Band gap: calculated and measured

### ScOsB2 (Pnma)
| source | value | notes |
|---|---|---|
| PBE | 0.00 eV | calculated |
| r2SCAN | 0.00 eV | calculated |
| r²SCAN+rVV10 | 0.00 eV | calculated |
| lab | 0 eV | B2LuRu type, a metal, no gap |

### C15 Laves phase CeRh2
| source | value | notes |
|---|---|---|
| PBE | 0.00 eV | calculated |
| r2SCAN | 0.00 eV | calculated |
| lab | 0 eV | a metal, no gap |

### Ca3Ir4Ge13 (Pm-3n)
| source | value | notes |
|---|---|---|
| r2SCAN | 0.00 eV | calculated |
| lab | 0 eV | Pr3Rh4Sn13 type, cP40, a metal, no gap |

### SbSiTe3 (R-3)
| source | value | notes |
|---|---|---|
| GW (G0W0@r²SCAN) | 1.02 eV | calculated |
| LDA | 0.32 eV | calculated |
| PBEsol | 0.34 eV | calculated |
| r2SCAN | 0.84 eV | calculated |
| HSE06 | 0.93 eV | calculated |
| lab | 0.6 eV | powder, optical absorption edge |